formula & symmetry & case & theory & remark & result & expt. \\
\hline
Ru$_4$NbTa$_2$Ti & Cmmm & under 16 GPa pressure & SCAN & - & density of electronic states g(E) within roughly 0.2 eV on either side of the Fermi level 0.790 states/eV per atom & - \\
GaN & - & - & GGA-PBEsol & - & min. optical phonon freq. at Γ (imag. as negative) 136.4 cm^-1 & - \\
Sn$_3$Zr$_2$Se$_{10}$ & C2/m & +2% biaxial strain parallel to (100) & PBE+D3(BJ) & - & lattice parameter a 13.56 Å; b lattice parameter 3.866 Å; cell length c 14.81 Å; density ρ 5.715 g/cm3; mean nearest-neighbour distance 2.720 Å; shortest center-to-vertex distance in the Se coordination polyhedron 2.695 Å & - \\
MoO$_2$Br$_2$ & - & freestanding sheet, isotropic in-plane strain of +0.5% & optB88-vdW & - & CBM depth below vacuum 5.8 eV & - \\
Mg3Cd5 & P3m1 & +3% uniaxial strain along [1-100] & MACE-MPA-0 (machine-learned potential) & - & volume 23 Å^3/atom & - \\
AlTh$_2$H$_4$ & I4/mcm & - & r²SCAN & - & bulk elastic modulus 101 GPa & - \\
MgZn2O3 & C2/m & - & LDA & - & m$_e$* 0.25 m0 & - \\
ZrMo$_2$N$_3$ & P$\bar{3}$m1 & +1% biaxial strain parallel to (0001) & PET-MAD-S 1.6 (machine-learned potential) & - & strain energy per atom 3.716 meV atom⁻¹; average in-plane stress (tensile positive) 5.503 GPa & - \\
CrAsSe4 & - & sheet, +1.5% biaxial strain in its plane & SevenNet-0 (machine-learned potential) & - & strain energy per atom 2.352 meV atom⁻¹; mean in-plane stress (σ$_{xx}$ + σ$_{yy}$)/2 (negative in compression) 0.636 N/m & - \\
ScYN$_2$ & P4/mmm & - & GGA-PBEsol & - & volume 13 Å^3/atom & - \\
ordered InP$_{0.5}$As$_{0.5}$ & P3m1 & - & r²SCAN+D3(BJ) & - & volume 27 Å^3/atom & - \\
CrNbWN$_3$ & Imm2 & - & SevenNet-0 (machine-learned potential) & - & volume 10 Å^3/atom & - \\
ordered PtGe$_{0.5}$Si$_{0.5}$ & Pmc2$_1$ & -2% biaxial strain parallel to (001) & PET-OMat-S (machine-learned potential) & - & volume 16 Å^3/atom & - \\
Ga$_5$CoTi & P4/mmm & - & CHGNet 0.3.0 (machine-learned potential) & - & volume 15 Å^3/atom & - \\
K2Ni2Si2O7 & P-31m & - & PBE+U & - & enthalpy of formation -2.3 eV/atom & - \\
Au$_3$Rb$_3$Sb$_2$ & R$\bar{3}$m & - & GGA-PBE & - & calculated band gap E$_g$ 1.2 eV & - \\
CrFeBSb & Pmn21 & - & r²SCAN & doubtful: it includes the strain energy of another functional's geometry & enthalpy of formation 0.3 eV/atom & - \\
SrAl2TiO6 & R32 & at 12 GPa & GGA-PBEsol & - & calculated band gap E$_g$ 2.0 eV & - \\
InP & - & -1% biaxial strain parallel to (001) & CHGNet 0.3.0 (machine-learned potential) & - & strain energy per atom 0.751 meV atom⁻¹; average in-plane stress (tensile positive) -0.406 GPa & - \\
full-Heusler FeCo$_2$Si & - & - & r²SCAN & - & mean Fermi speed 9.250 10⁵ m/s; largest single-site spin moment (m$_{max}$) 3.089 μ_B & ordered moment = 2.6 μB (L2_1 full Heusler, for Fe, 300 K, XMCD at L2) \\
Pb2ZrNbO6 & P4mm & - & r²SCAN & - & volume 14 Å^3/atom & - \\
InB$_4$N$_5$ & R3m & - & optB88-vdW & - & density of electronic states g(E) within roughly 0.2 eV on either side of the Fermi level 0.160 states/eV per atom & - \\
ordered In$_{0.4}$Sc$_{0.6}$N & Immm & - & PET-OMAD-S (machine-learned potential) & - & enthalpy of formation -1.2 eV/atom & - \\
NbTiC$_2$ & P4/mmm & under 4.5 GPa pressure & LDA & - & density of electronic states g(E) within roughly 0.2 eV on either side of the Fermi level 0.322 states/eV per atom; mean Fermi speed 6.227 10⁵ m/s & - \\